How well do first-principles methods describe orthorhombic SrPbO3 (Pnma)?

### Band gap
| source | value | notes |
|---|---|---|
| HSE06 | 1.38 eV | calculated |
| QSGW, on the r2SCAN structure | 2.28 eV | calculated |
| vdW-DF-cx | 0.87 eV | calculated |
| PBEsol | 0.90 eV | calculated |
| mTASK, on the r2SCAN structure | 1.07 eV | calculated |
| GW (G0W0 from r2SCAN) | 1.57 eV | calculated |
| LDA | 0.89 eV | calculated |
| PBE0 | 2.08 eV | calculated |
| G0W0 from HSE06, on the r2SCAN structure | 1.78 eV | calculated |
| revPBE | 0.73 eV | calculated |
| PBEsol-1/2, on the r2SCAN structure | 1.60 eV | calculated |
| revPBE+D3 | 0.88 eV | calculated |
| r²SCAN | 1.00 eV | calculated |
| B3LYP | 1.65 eV | calculated |
| measured | 1.76 eV | optical |

### Density
| source | value | notes |
|---|---|---|
| HSE06 | 7.82 g/cm³ | calculated |
| r2SCAN+rVV10 | 7.8 g/cm³ | calculated |
| PBEsol | 7.75 g/cm³ | calculated |
| r²SCAN | 7.71 g/cm³ | calculated |
| measured | 7.79 g/cm³ | orthorhombic distorted perovskite |

### Volume
| source | value | notes |
|---|---|---|
| HSE06 | 14.56 Å³/atom | calculated |
| RPBE | 15.87 Å³/atom | calculated |
| BLYP | 15.97 Å³/atom | calculated |
| revPBE+D3 | 15.05 Å³/atom | calculated |
| BEEF-vdW | 15.64 Å³/atom | calculated |
| r2SCANh | 14.56 Å³/atom | calculated |
| PBEsol | 14.69 Å³/atom | calculated |
| r²SCAN | 14.76 Å³/atom | calculated |
| PBE | 15.34 Å³/atom | calculated |
| vdW-DF-cx | 14.85 Å³/atom | calculated |
| AM05 | 14.82 Å³/atom | calculated |
| LDA | 14.22 Å³/atom | calculated |
| vdW-DF3-opt2 | 14.99 Å³/atom | calculated |
| PBE0 | 14.54 Å³/atom | calculated |
| measured | 14.54 Å³/atom | diffraction |

### Formation energy
| source | value | notes |
|---|---|---|
| optB88-vdW | -1.965 eV/atom | calculated |
| SCAN | -1.859 eV/atom | calculated |
| LDA | -2.05 eV/atom | calculated |
| PBE0 | -1.733 eV/atom | calculated |
| HSE06, corrected for spin-orbit coupling | -1.657 eV/atom | calculated |
| HSE06 | -1.707 eV/atom | calculated |
| r2SCAN, corrected for spin-orbit coupling | -1.883 eV/atom | calculated |
| LAK | -1.9 eV/atom | calculated |
| revPBE+D3 | -1.754 eV/atom | calculated |
| r²SCAN | -1.933 eV/atom | calculated |
| SevenNet-0 (machine-learned potential) | -1.774 eV/atom | calculated |
| PBEsol | -1.801 eV/atom | calculated |
| r2SCAN+D3 | -1.987 eV/atom | calculated |
| PBE | -1.708 eV/atom | calculated |
| measured | -949.4 kJ/mol, or -1.968 eV/atom | formation enthalpy, powder, 298.15 K, isoperibol solution calorimetry in 6M HCl |